At the HSE06 level, Sn substituting for In (site 1 of 3) in In7GaP8 (Fmm2) (1 in 14) shows a calculated maximum gap around the Fermi energy of 1.158 eV and a calculated E_gap (HOMO-LUMO) of 0.000 eV.
According to PBEsol, the S_Se (q = 0) defect in monoclinic Ag2S2SeTe (No. 9) (48 atoms/cell) has a calculated maximum gap around the Fermi energy of 0.823 eV and a calculated E_gap (HOMO-LUMO) of 0.823 eV.
According to DD-r2SCANH, Sn substituting for Ga (site 1 of 2) in BaGa2O4 (Cc) (1 in 8) (remark: doubtful) has a calculated maximum gap around the Fermi energy of 2.809 eV.
According to HSE06, monoclinic Al7AsGaN7 (No. 6) has a calculated maximum gap around the Fermi energy of 0.628 eV and a calculated E_gap (HOMO-LUMO) of 0.628 eV.
At the r2SCAN+D3(BJ) level, ilmenite CdSnO3 (R-3) shows a calculated maximum gap around the Fermi energy of 1.805 eV and a calculated E_gap (HOMO-LUMO) of 1.805 eV. In experiments on CdSnO3 (R-3), the band gap is 3.07 eV (ilmenite).
According to r2SCAN0, the Li_V defect in t-lanthanum orthovanadate (on 1 of 6 sublattice sites) (remark: doubtful) has a calculated maximum gap around the Fermi energy of 3.939 eV and a calculated E_gap (HOMO-LUMO) of 3.939 eV. When undoped LaVO4 (monoclinic monazite, P21/c) is measured, the band gap is 3.5 eV (powder).
At the r2SCAN level, the Vac_Si (q = 0) defect (site 2 of 2) in orthorhombic ordered Ge0.5Si0.5O2 (No. 47) (48 atoms/cell) shows a calculated maximum gap around the Fermi energy of 3.578 eV and a calculated E_gap (HOMO-LUMO) of 0.000 eV.
According to HSE06, the Va_O (q = 0) defect in rhombohedral La2MgO6V (No. 148) (30 atoms/cell) (remark: doubtful) has a calculated maximum gap around the Fermi energy of 1.352 eV.
At the HSE06 level, cubic Li9NS3 (No. 221) shows a calculated maximum gap around the Fermi energy of 3.499 eV and a calculated E_gap (HOMO-LUMO) of 3.499 eV.
According to HSE06, the I_Se defect (6-fold site) in orthorhombic CaMnSe3Sr (No. 63) (on 1 of 18 sublattice sites) (remark: not the ground state) has a calculated maximum gap around the Fermi energy of 1.890 eV, a calculated E_gap (HOMO-LUMO) of 0.082 eV, a total magnetic moment per cell of 29 Bohr magnetons and a highest spin moment of any atom of 4.436 Bohr magnetons.
At the r2SCAN level, the Bi_Se defect (site 4 of 4) in monoclinic Cd2MgSSe2 (No. 8) (on 1 of 12 sublattice sites) shows a calculated maximum gap around the Fermi energy of 0.448 eV and a calculated E_gap (HOMO-LUMO) of 0.448 eV.
At the TM level, a neutral Sb vacancy in Al8P3As4Sb (Pm) (64-atom cell) shows a calculated maximum gap around the Fermi energy of 0.564 eV and a calculated E_gap (HOMO-LUMO) of 0.224 eV.